| Formula | Symmetry | System | Method | Remark | Mean atomic volume [Å³ per atom] | lab value |
|---|---|---|---|---|---|---|
| BAsO4 | #4 | at 15 GPa | PET-OMAD-S (machine-learned potential) | - | 9.8 | BAsO4 (P3121) at ambient pressure: volume 10.25 Å³/atom (diffraction) |
| CsGdF4 | #62 | - | PBE+U | - | 17.3 | - |
| Ba2LaNbO6 | C2/m | - | MACE-MPA-0 (machine-learned potential) | - | 16.7 | volume 16.10 Å³/atom (diffraction) |
| Pd3AlPb2I2 | #44 | - | optB88-vdW | - | 28.3 | - |
| Al5P2As3 | #44 | - | WC | - | 22.2 | - |
| Ag3Cu3In2 | #25 | uniaxial strain ε = +2% along [100] | PET-OMat-S (machine-learned potential) | doubtful: it relaxed to a cell whose proportions differ from the given one's by over 8% | 18.1 | - |
| MgZnO2 | P3m1 | - | PBEsol+U | - | 11.5 | - |
| Pb3HfTi2O9 | #99 | - | DFT-PBEsol | doubtful: it relaxed to a cell whose proportions differ from the given one's by over 8% | 12.9 | - |
| AgLiTa2S6 | #65 | at 4.5 GPa | DFT-PBEsol | - | 18.5 | - |
| hcp Cu | #194 | - | optB88-vdW | - | 12.2 | Cu (Fm-3m): volume 11.81 Å³/atom (diffraction) |
| NbP | #109 | - | PET-OMAD-S+D3(BJ) (machine-learned potential) | - | 15.0 | - |
| GeSi3C4 | #156 | - | GFN1-xTB (tight binding) | - | 11.5 | - |
| BaSrTi2O6 | #38 | +3% biaxial strain parallel to (001) | DFT (LDA) | - | 12.4 | - |
| Cs3BrI2 | C2/m | - | AM05 | - | 46.7 | - |
| GdAgAl3 | #107 | - | DFT-PBEsol | - | 19.5 | - |
| BiTe | #164 | - | PBE+D3(BJ) | - | 33.5 | volume 33.89 Å³/atom (diffraction) |